* orthorhombic Hf-Rh-Zn-Ga compound Hf3Rh6Zn2Ga (Immm, #71), at p = 15 GPa: HSE06 hybrid DFT computed band gap Eg 0.00 eV
* InVO4 (Cmcm), +1.5% biaxial strain in the (100) plane: DFT (PBEsol) (remark: without LO-TO splitting) ω_max(Γ) 926 cm⁻¹ [expt.: unstrained InVO4 (Cmcm): highest zone-centre phonon 918 cm⁻¹ (Raman)]
* tetragonal Fe-Ni compound Fe5Ni (P4/mmm, #123): SCAN+rVV10 (remark: not the ground state) magnetization M 2.41 μB/atom
* trigonal diindium selenide (P-3m1, #164): HSE06 hybrid DFT (remark: doubtful: it includes the strain energy of another functional's geometry) ΔEf -0.33 eV per atom
* hexagonal titanium molybdenum gallium carbide (TiMo2GaC2) (P63/mmc, #194): DFT (PBEsol) lowest Γ-point phonon frequency excluding acoustic modes (imaginary reported as negative) 70.01 cm⁻¹, ρab (phonon-limited, 300 K) 33.58 micro-ohm cm, phonon-induced electrical resistivity in the c direction at room temperature 104.9 micro-ohm cm, EPC constant λ 0.421, mean free path of electrons at room temperature 4.173 nm
* trigonal cesium rubidium potassium arsenide (CsRb3K2As2) (P3m1, #156), at p = 1 GPa: r2SCAN meta-GGA lowest Γ-point phonon frequency excluding acoustic modes (imaginary reported as negative) 39.22 cm⁻¹
* trigonal mercury beryllium zinc telluride (HgBeZnTe3) (P3m1, #156): DFT (PBEsol) (remark: doubtful) orientationally averaged electronic relative permittivity εr,∞ 10.46, directionally averaged lattice thermal conductivity κL at room temperature 2.588 W/m-K, lattice thermal conductivity perpendicular to the c axis at room temperature 3.105 W/m-K, lattice thermal conductivity κL along c at room temperature 1.555 W/m-K, average lattice thermal conductivity of the isotopically pure crystal at room temperature 2.673 W/m-K, n_avg (long-wavelength limit, mean over directions) 3.234
* trigonal TiPtS3Te (P3m1, #156): r2SCAN+D3(BJ) DOS near EF (about ±0.2 eV) 0.364 states/eV per atom
* rhombohedral cesium rubidium yttrium iodide (CsRb2YI6) (R3, #146): GW (G₀W₀@HSE06) computed direct gap Eg,dir 6.166 eV
* cubic Hf-Au-Ni-Zn compound HfAuNiZn (F-43m, #216): PET-OMat-S (machine-learned potential) atomic volume 16.0 Å3/atom
* TiRuW2N4 (Pmm2), on the lattice of TiNbW2N4: r2SCAN meta-GGA ⟨dNN⟩ 2.129 Å, average of the 6 shortest interatomic distances from the Ru site 2.277 Å
* tetragonal Ti-Ir-Rh-Al compound TiIrRhAl6 (P4mm, #99): HSE06 hybrid DFT (remark: doubtful: it includes the strain energy of another functional's geometry) ΔEf -0.57 eV per atom